First-principles data

Al2O3 (space group R-3), Sn substituting for Al (site 1 of 3), 1 in 16 | DFT-LDA | lattice constant a 4.867 Å | lattice constant c 13.45 Å | mean distance from the doped site to its 6 nearest neighbours 2.140 Å | change in volume per atom 4.588 %
Mo3AlC2 MAX phase | r2SCAN meta-GGA | lattice constant a 3.049 Å | lattice constant c 18.51 Å
hexagonal moly disilicide | DFT (PBEsol) | lattice constant a 4.574 Å | lattice constant c 6.567 Å; vs experimental value: a = 4.605 Å (CrSi2 type (C40), high-temperature)
S4 V1 W1 (space group P-6m2) | PBE+D3(BJ) | lattice constant a 3.146 Å | lattice constant c 11.84 Å
Ta2Nb2AsP3 (space group C2), Se substituting for As, 1 in 4 | DFT (PBEsol) | lattice constant a 4.728 Å | lattice constant b 11.38 Å | lattice constant c 4.728 Å | mean distance from the doped site to its 6 nearest neighbours 2.571 Å | change in volume per atom -0.013 %
elemental manganese (space group Im-3m) | DFT (PBEsol) (remark: doubtful) | lattice constant a 2.748 Å | density 8.789 g/cm³ | mean distance to the nearest neighbour 2.380 Å | mean distance from Mn to its 8 nearest neighbours 2.380 Å; vs experimental value: Mn (I-43m): density = 7.39 g/cm³ (298 K)
In2 S2 Se1 (space group C2), bromine incorporated on the sulfur sublattice (site 1 of 3), 25% Br | DFT (PBE) | lattice constant a 12.26 Å | lattice constant b 6.837 Å | lattice constant c 7.420 Å | mean distance from the doped site to its 4 nearest neighbours 3.157 Å | change in volume per atom 9.964 %
aluminium nitride (space group Cmc2_1), cadmium incorporated on the aluminum sublattice, under +3% of biaxial strain in the (10-10) plane, 6.25% Cd | DFT (PBEsol) | lattice constant a 3.207 Å | lattice constant b 5.350 Å | lattice constant c 5.133 Å | mean distance from the doped site to its 4 nearest neighbours 2.187 Å | change in volume per atom 1.040 %
Ge2 In1 Sb1 Se5 (space group P3m1) | rev-vdW-DF2 | lattice constant a 3.989 Å | lattice constant c 16.28 Å
lanthanum hexaboride (space group Pm-3m) | DFT (PBEsol) | lattice constant a 4.129 Å | density 4.807 g/cm³ | mean distance to the nearest neighbour 1.846 Å | shortest distance between two atoms 1.648 Å; vs experimental value: a = 4.154 Å (cubic hexaboride, 200 K, neutron powder diffraction), density = 4.76 g/cm³ (cubic, 298 K)
HfZrS2Se2 (space group P3m1), Cl substituting for S (next to 3 Zr), 1 in 8 | PBE+D3(BJ) | lattice constant a 3.660 Å | lattice constant c 11.90 Å | mean distance from the doped site to its 3 nearest neighbours 2.669 Å | change in volume per atom -0.062 %
KMnAs (space group P4/nmm) | DFT (PBEsol) | lattice constant a 4.176 Å | lattice constant c 8.009 Å; vs experimental value: a = 4.382 Å (powder, 14 K, neutron diffraction)
ordered AlP0.5As0.5 (space group Cm) | r2SCAN meta-GGA | lattice constant a 13.06 Å | lattice constant b 3.943 Å | lattice constant c 11.14 Å
O1 S1 Sn2, ultrathin sheet | DFT (PBEsol) | lattice constant a 3.600 Å | lattice constant b 4.395 Å | mean distance to the nearest neighbour 2.256 Å | height between the outermost atoms 2.766 Å | mean distance from O to its 3 nearest neighbours 2.167 Å | mean distance from S to its 3 nearest neighbours 2.595 Å
hexagonal-diamond Ge (space group P63/mmc), N substituting for Ge, under -2% of biaxial strain in the (0001) plane, 25% N | DFT (PBE) | lattice constant a 3.983 Å | lattice constant c 5.687 Å | mean distance from the doped site to its 4 nearest neighbours 2.227 Å | change in volume per atom -15.61 %
niobium(IV) oxide (space group I4_1/a) | DFT (PBE) | lattice constant a 9.714 Å | lattice constant c 6.045 Å